Computed values

DFT-r2SCAN run on Gd2Os3Ir6B6 (P6/mmm) finished: formation energy = -0.49 eV/atom
DFT-r2SCAN run on CuNi3O4 (#139) finished: magnetic moment = 0.00 μ_B/atom
r²SCAN+rVV10 run on FeNbTe2 (#14) finished: formation energy = -0.36 eV/atom
DFT-r2SCAN run on Li7Ag5Se6 (#5) finished: volume per atom = 19.4 Å³/atom
DFT-r2SCAN run on Ni3Bi (P63/mmc) finished: magnetic moment = 0.33 μ_B/atom
r²SCAN+U run on FeP2O7 (C2) finished: volume per atom = 11.5 Å³/atom
DFT-r2SCAN run on NaFeSiF7 (#74) finished: mass density = 2.98 g cm⁻³, E_coh per atom = 4.71 eV/atom
optB86b-vdW run on bismuth selenoiodide (BiSeI) (#62) finished: mass density = 7.01 g cm⁻³, energy above the convex hull of competing phases = -12 meV per atom [measured: density = 7.16 g/cm³ (298 K, X-ray)]
r²SCAN+rVV10 run on Ba3Ca2Cl9 (#119) finished: magnetic moment = 0.07 μ_B/atom
DFT-r2SCAN run on CoCuAl2 (#225) finished: mass density = 6.02 g cm⁻³, E_coh per atom = 4.29 eV/atom, density of states at the Fermi level = 0.38 per eV per atom
DFT-HSE06 run on CsCl-type rubidium bromide (#221) finished: calculated smallest direct gap = 5.57 eV [measured: RbBr (Fm-3m): band gap = 7.2 eV]
DFT-HSE06 run on hafnium oxide (HfO2) (#139) finished: calculated smallest direct gap = 6.35 eV [measured: HfO2 (phase not stated): smallest direct gap = 5.9 eV]